* (100) Ga₂AlP₂As surface (I4̄m2), 7.8 Å film: PBEsol ionisation energy 5.29 eV
* MnP-type NiSi (Pnma): PBEsol (remark: doubtful: it includes the strain energy of another functional's geometry) formation enthalpy -0.57 eV/atom; vs experimental value: formation enthalpy -20.6 kcal/mol, or -0.447 eV/atom (298 K)
* TiNbCo₄ (F4̄3m), neutral Nb_Co, 24-atom cell: PBEsol average DOS within approximately ±0.4 eV of the Fermi level 1.342 states/eV per atom
* CdCl2 (R-3m), sheet, 5 layers: PBE+D3(BJ) calculated band gap 3.54 eV; vs experimental value: bulk CdCl2 (R-3m): band gap 6.4 eV (single crystal, near-normal-incidence reflectance)
* SrCaAl₂O₆ (P4/mmm), neutral V_O (site 2 of 2), 30-atom cell, from the pure elements: AM05 (remark: doubtful: it includes the strain energy of another functional's geometry) formation enthalpy 0.19 eV
* (001) CrB-type TaB surface, 7.9 Å film: r2SCAN (remark: doubtful: it includes the strain energy of another functional's geometry) surface energy γ 3.57 J m-2
* Ge₂SSe (P2₁/m), sheet, 2 layers: rVV10 mean nearest-neighbour distance 2.518 angstrom, z_max − z_min of the atomic positions 8.249 angstrom, average spacing between neighboring layers 5.544 angstrom
* (100) BaSrBi surface (Imm2), 10.3 Å film: PBE+D3 (remark: doubtful: it includes the strain energy of another functional's geometry) surface energy γ 0.62 J m-2
* LiNO₃ (R3̄c), neutral V_Li, 30-atom cell: r2SCAN total magnetic moment per cell 1 μB, maximum site-projected spin moment 0.043 μB
* VOCl, sheet: PBEsol average DOS within approximately ±0.4 eV of the Fermi level 0.740 states/eV per atom, spin polarization near the Fermi level 97.92 %, maximum site-projected spin moment 1.849 μB
* Ga5AlN6 (Cm): PBE+D4 calculated widest gap in the density of states around E_F 2.043 eV, calculated energy gap between occupied and unoccupied states 2.043 eV
* monoclinic NiWO₄: r2SCAN (remark: not the ground state) maximum site-projected spin moment 1.625 μB; vs experimental value: ordered moment 2.25 μB (single crystal, for Ni, single-crystal neutron diffraction)
* GaAlN2 (P3m1), (11-20) surface, 7.9 Å film: r2SCAN+rVV10 ionisation energy 5.94 eV
* RbSbF₆ (R3̄): HSEsol calculated minimum direct energy gap 7.596 eV
* CdHgSTe (Cm): PBEsol bulk modulus 48 GPa
* LaY₃O₆ (P3m1), neutral La_Y (site 3 of 3), 30-atom cell: B3LYP+D3(BJ) calculated widest gap in the density of states around E_F 6.012 eV, calculated energy gap between occupied and unoccupied states 6.012 eV
* Cs₂LiSbI₆ (Amm2): r2SCAN+D3(BJ) (remark: doubtful: so small a gap may close between the k-points) calculated band gap 0.08 eV
* Ge₂BiSbTe₅ (R3m): rev-vdW-DF2 formation enthalpy -0.12 eV/atom
* Eu2STe (P4/mmm), (110) surface, 6.2 Å film: PBE magnetization M 3.50 μB per atom
* LaSbTe (P4/nmm), neutral Teᵢ, 24-atom cell, from the pure elements: r2SCAN (remark: doubtful) formation enthalpy 4.29 eV
* SnMoS4 (P-6m2), neutral S-on-Sn antisite, under +2.4% of biaxial strain in the (0001) plane, 24-atom cell, from the pure elements: rev-vdW-DF2 formation enthalpy 2.38 eV
* InBP₂ (R3m): PET-MAD-S 1.6 (machine-learned potential) volume per atom 18.2 A^3/atom
* Sb₄SeSTe₄ (P1), I_Te (site 1 of 4), 1 in 12: PBE ΔE_sub 0.05 eV
* SiGeO₄ (Cmmm): HSE06@PBE calculated band gap 4.53 eV